First-principles data

GAM run on Y2SiGe [Amm2] finished: D(E) averaged from about 0.4 eV below to about 0.4 eV above EF = 0.497 states/eV per atom, mixing enthalpy with respect to Cmcm YSi and Cmcm YGe = 30.16 meV per atom
r2SCAN meta-GGA run on MgCdZn3O5 [R3m] finished: calculated band gap = 0.97 eV
DFT (PBEsol) run on AuLiIn2O4 [#187], at 4 GPa finished: D(E) averaged from about 0.2 eV below to about 0.2 eV above EF = 0.122 states/eV per atom
SG4 run on CuInGa4Te8 [#111] finished: E_form = -0.22 eV per atom
r2SCAN+D3(BJ) run on Ta2CuAgAl2 [C2/m] finished: D(E) averaged from about 0.4 eV below to about 0.4 eV above EF = 0.509 states/eV per atom, mixing enthalpy with respect to Imma TaCuAl and Imma TaAgAl = 10.28 meV per atom
DFT (PBEsol) run on HgN2 [#12] (remark: doubtful) finished: calculated band gap = 0.74 eV
r2SCAN meta-GGA run on MgHg2Zn3Te6 [P3m1], -1.2% uniaxial strain along [0001] finished: energy difference ΔE with respect to the unstrained lattice = 1.010 meV per atom, stress along the uniaxial loading direction (positive for tension) = -0.852 GPa
DFT-LDA run on TiAgZnCd [#99], on the lattice of TiAgZnIn finished: calculated band gap = 0.00 eV
HSE06 hybrid DFT run on Na2Li2CaP2 [#166] finished: calculated min. direct gap = 2.068 eV
r2SCAN meta-GGA run on chalcopyrite CuTlTe2 finished: E_form = -0.18 eV per atom [measured: CuTlTe2 (phase not stated): formation enthalpy = -72.6 kJ/mol (298 K, EMF)]
DFT (PBEsol) run on SrCoZn6 [#123] finished: D(E) averaged from about 0.2 eV below to about 0.2 eV above EF = 0.692 states/eV per atom, spin polarisation of the electronic states near the Fermi level = -22.87 %, GH = 14.21 GPa, Young's modulus (Voigt–Reuss–Hill average) = 39.88 GPa, single-crystal elastic constant C11 = 108.7 GPa, single-crystal elastic constant C12 = 35.14 GPa
DFT-LDA run on Ba3V2O8 [R-3m], -0.75% uniaxial strain along [1-100] finished: calculated band gap = 3.71 eV [measured: unstrained Ba3V2O8 (R-3m): band gap = 3.8 eV (powder, diffuse reflectance)]
PBEsol+D3(BJ) run on AlN [#216], -1.5% uniaxial strain along [111] finished: cell volume per atom = 10.3 Å3/atom [measured: unstrained AlN (P63mc): volume = 10.43 Å³/atom (diffraction)]
DFT (PBEsol) run on AgInSSe [I212121] finished: frequency of the lowest Γ-point optical mode (negative values denote imaginary frequencies) = 20.58 1/cm, direction-averaged lattice contribution to the thermal conductivity at 300 K = 1.068 W/(m K), isotropic average of the lattice thermal conductivity tensor at 300 K in the absence of isotopic disorder = 1.070 W/(m K)
HISS run on Ba4Cd [#2] finished: calculated band gap = 0.00 eV
MACE-MPA-0 (machine-learned potential) run on BaCuSn3 [#107], +1% biaxial strain in the (100) plane (remark: without LO-TO splitting) finished: top zone-centre optical mode = 159 1/cm
HSE06 hybrid DFT run on Zr3Ta2Al [#65] finished: calculated band gap = 0.00 eV
DFT-LDA run on ordered AlP0.5Sb0.5 [#156], at 2 GPa finished: calculated band gap = 0.26 eV
HSE06 hybrid DFT run on Nb2Pb [#139] finished: E_form = 0.04 eV per atom
r2SCAN+rVV10 run on Mg2HgI4 [#166] finished: electron effective mass = 0.45 m_e
HSE06 hybrid DFT run on ordered Sn0.625Si0.375 [#8] finished: E_form = 0.14 eV per atom
HSE06 hybrid DFT run on B2 AuMg [#221], +2.25% biaxial strain in the (001) plane, other dimensions held (remark: without LO-TO splitting) finished: top zone-centre optical mode = 177 1/cm
r2SCAN+D3(BJ) run on NbSn3Se8 [P2/m] finished: average distance from the Nb site to its 6 nearest neighbors = 2.616 angstrom
MS2 run on NbNi4 [#87], on the lattice of NbPt4 finished: calculated band gap = 0.00 eV